Computed values

PBEsol run on K2SnTe3 (space group Cmce, no. 64), -2.25% biaxial strain in the (010) plane finished: theoretical minimum direct energy gap = 0.983 eV
HSE06 run on Pb2SnTiO6 (space group P4/mmm, no. 123) finished: theoretical minimum direct energy gap = 3.479 eV
PBE run on LiAsF6 (space group R-3, no. 148), on the lattice of LiPF6 finished: theoretical minimum direct energy gap = 5.375 eV
PBE run on SnF2 (space group P41212, no. 92), started as P212121 finished: theoretical minimum direct energy gap = 3.853 eV
r2SCAN run on AuBr, sheet finished: theoretical minimum direct energy gap = 2.348 eV
PBE run on Sb2Se2Te (space group R3m, no. 160), -1.5% biaxial strain in the (0001) plane finished: theoretical minimum direct energy gap = 0.404 eV
HSE06@PBE run on GaS, sheet finished: theoretical minimum direct energy gap = 3.332 eV
PBE run on GeSi7C8 (space group P3m1) finished: theoretical minimum direct energy gap = 3.399 eV
PBE+D3(BJ) run on CaMg2Bi2 (space group P-3m1, no. 164) finished: theoretical minimum direct energy gap = 0.708 eV
HSE06@PBE run on ordered W0.5Mo0.5O3 (space group P21, no. 4), +3% uniaxial strain along [100] finished: theoretical minimum direct energy gap = 2.808 eV
GW (G₀W₀@PBEsol) run on ordered Hf0.5Zr0.5O2 (space group Cmmm, no. 65), +2% uniaxial strain along [001] finished: theoretical minimum direct energy gap = 5.236 eV
SCAN run on Na2Si2Se5 (space group Cmcm, no. 63), -1.5% biaxial strain in the (100) plane finished: theoretical minimum direct energy gap = 2.827 eV
HSE06@PBE run on ordered Hf0.25Zr0.75O2 (space group Pmm2, no. 25), -1.6% biaxial strain in the (100) plane finished: theoretical minimum direct energy gap = 6.172 eV
PBEsol run on NaAgClBr (space group R3m) finished: theoretical minimum direct energy gap = 2.193 eV
GW (G₀W₀@PBEsol) run on O3-LiCoO2, +4.5% uniaxial strain along [0001], other dimensions held finished: theoretical minimum direct energy gap = 1.842 eV
rVV10 run on LuSBr (space group Pmmn, no. 59) finished: theoretical minimum direct energy gap = 2.655 eV
HSE03 run on LaYO3 (space group P3m1), on the lattice of LaScO3 finished: theoretical minimum direct energy gap = 5.782 eV
HSEsol run on LaPbAlTiO6 (space group F-43m, no. 216), +3% uniaxial strain along [001] finished: theoretical minimum direct energy gap = 4.148 eV
PBEsol0 run on MgSnO3 (space group Pm-3m) finished: theoretical minimum direct energy gap = 4.144 eV
HSE06@PBE run on ordered In0.5Ga0.5AlO3 (space group P-3m1, no. 164) finished: theoretical minimum direct energy gap = 4.480 eV
GLLB-SC run on Ca2NF (space group P-3m1, no. 164) finished: theoretical minimum direct energy gap = 4.210 eV
HSE06 run on PbSnO2, 2D slab, -0.75% uniaxial strain along a shortest lattice vector finished: theoretical minimum direct energy gap = 3.424 eV
r²SCAN+D3(BJ) run on ordered H2Mg0.5Zn0.5O2 (space group C2/m, no. 12), +0.75% uniaxial strain along [010] finished: theoretical minimum direct energy gap = 3.941 eV
PBE+D3(BJ) run on CaMgAsI (space group Pmm2, no. 25), +3% biaxial strain in the (001) plane finished: theoretical minimum direct energy gap = 1.434 eV
HSE06 run on cubic GeTe (space group Fm-3m, no. 225) (remark: doubtful: the step to a band edge, which was taken from another method's bands, may not hold here) finished: theoretical minimum direct energy gap = 0.344 eV
HSE06@PBE run on Ca3GeS (space group Imma), -4.5% uniaxial strain along [010], other dimensions held finished: theoretical minimum direct energy gap = 1.190 eV
PBE0@PBE run on AgBaGaF6 (space group P312, no. 149) finished: theoretical minimum direct energy gap = 5.549 eV
GW (G₀W₀@PBE) run on 1T-HfSe2 (space group P-3m1) finished: theoretical minimum direct energy gap = 2.140 eV [observed: smallest direct gap 2.02 eV (1T, reflectivity)]
GW (G₀W₀@PBEsol) run on monoclinic ZrO2 (space group P21/c, no. 14) finished: theoretical minimum direct energy gap = 5.249 eV [observed: smallest direct gap 5.3 eV (monoclinic, electron energy loss spectroscopy)]
r2SCAN run on ordered SrHf0.5Zr0.5O3 (space group P4/mmm, no. 123), at 5 GPa finished: theoretical minimum direct energy gap = 4.388 eV
HSE06 run on Li2Co3SbO8 (space group R-3m, no. 166) finished: theoretical minimum direct energy gap = 3.801 eV
rSCAN run on YScSi2O7 (space group C2, no. 5), +1% biaxial strain in the (010) plane finished: theoretical minimum direct energy gap = 5.562 eV